Calculated properties

Crystal, Space group, System, measured, Theory, Remark, Result
W3Pb, Pm-3n, "+1.5% biaxial strain in the (111) plane, other dimensions held", -, EAM (force field), -, "E_strained − E_unstrained 19.43 meV atom⁻¹; average in-plane normal stress (+ tensile, − compressive) 10.52 GPa"
Ce-Ni-Al compound CeNiAl, P-62m, -, -, hybrid DFT (HSE06), "doubtful: the average over energy may be far from the value at the Fermi level itself, and can even change the other way", mean density of states in a window of roughly ±0.2 eV centred on E_F 0.275 states/eV per atom
L1₀-ordered AgAu, -, -, -, rSCAN, -, average volume per atom 17.4 Å³/atom
bismuth indium sulfide Bi3InS6, R3m, at 1.5 GPa, -, r²SCAN+D3(BJ), -, average volume per atom 24.2 Å³/atom
InSbS2, R3m, under biaxial strain of -0.75% in the (0001) plane, -, rVV10, -, "hole eff. mass (directional harmonic avg.) 0.307 mₑ; E_strained − E_unstrained 0.682 meV atom⁻¹; average in-plane normal stress (+ tensile, − compressive) -0.540 GPa"
Ni-Au-In-Sn compound Ni8AuInSn2, P3m1, at 4 GPa, -, vdW-DF2, -, average volume per atom 14.8 Å³/atom
lithium molybdenum fluoride Li2MoF6, P312, under biaxial strain of -0.5% in the (0001) plane, -, WC, -, "mean density of states in a window of roughly ±0.2 eV centred on E_F 0.860 states/eV per atom; spin polarisation of the electronic states near the Fermi level 100 %; highest spin moment of any atom 1.556 μ_B; E_strained − E_unstrained 0.179 meV atom⁻¹; average in-plane normal stress (+ tensile, − compressive) -0.484 GPa"
Mn-Pt compound MnPt, P4/mmm, -, "band gap 0 eV (metallic, no gap)", DFT (LDA), -, calculated VBM–CBM gap 0.00 eV
VNaCsF2Br4, I-4m2, -, -, DFT-PBEsol, doubtful, electron effective mass m* 6.71 mₑ
Mg-Co-Ga compound Mg2Co2Ga, Immm, -, -, DFT (r2SCAN), doubtful, enthalpy of formation -0.02 eV atom⁻¹
Zr-Ti-V-Ag compound Zr6TiV3Ag2, Pmm2, -, -, SevenNet-l3i5 (machine-learned potential), -, total-energy difference E − E(ordered I4mm) -0.998 meV atom⁻¹
W2C, P-31m, -, -, DFT (r2SCAN), -, average volume per atom 12.5 Å³/atom